NbSi₃CGe₃ (R3m, rhombohedral) | PET-OMat-S (machine-learned potential) | lowest zone-center optical phonon frequency (negative if imaginary) 37.39 cm^-1
ordered Cd₀.₅Hg₀.₅S (P-6m2, hexagonal) | rVV10 (remark: without LO-TO splitting) | highest Γ-point phonon frequency 268 cm^-1
ordered Cd₀.₆₂₅Hg₀.₃₇₅Te (Pm, monoclinic), (010)-plane biaxial strain: -3% | DFT (LDA) | avg. in-plane stress (+ = tension) -1.655 GPa
SbGa₂N₂As (I-4m2, tetragonal) | PBE+D3(BJ) | electronic density of states near the Fermi level (within about 0.2 eV) 0.293 states/eV per atom
La₂YAl₃O₉ (P4/mmm, tetragonal), (001)-plane biaxial strain: +1.5% | MACE-MPA-0 (machine-learned potential) | cell volume per atom 11 Å3/atom
ordered In₀.₅Al₀.₅N (P-6m2, hexagonal) | PET-OMat-S (machine-learned potential) | E_f -0.3 eV/atom
HfNb2N3 (I4/mmm), +1.5% biaxial strain in the (110) plane | DFT (r2SCAN) | electronic density of states near the Fermi level (within about 0.2 eV) 0.309 states/eV per atom | ΔE vs. the undeformed cell 10.10 meV/atom | avg. in-plane stress (+ = tension) 9.276 GPa
Ba3LuV2O9 (P63/mmc) | PBE+U | total magnetic moment per atom 0.1 μB per atom
Sr₂TiGeO₆ (Fm-3m, cubic) | MACE-MPA-0 (machine-learned potential) | shear modulus (VRH average) 111.5 GPa | modulus of elasticity (Hill average) 273.7 GPa | elastic stiffness c11 295.6 GPa | elastic stiffness c12 103.8 GPa | elastic stiffness c44 123.2 GPa | Poisson's ratio (Voigt–Reuss–Hill average) 0.228
ScSn₃Si₄ (Pm-3m, cubic), (001)-plane biaxial strain: +0.75% | PET-OMat-S (machine-learned potential) | ΔE vs. the undeformed cell 1.008 meV/atom | avg. in-plane stress (+ = tension) 0.879 GPa
BPO₄ (P1, triclinic) | DFT (PBEsol) | E_f -2.3 eV/atom
14H-SiC, (0001)-plane biaxial strain: -2.4% | MEAM (force field) | cell volume per atom 10 Å3/atom; vs experimental value: unstrained SiC (P3m1): volume 10.35 Å³/atom (diffraction)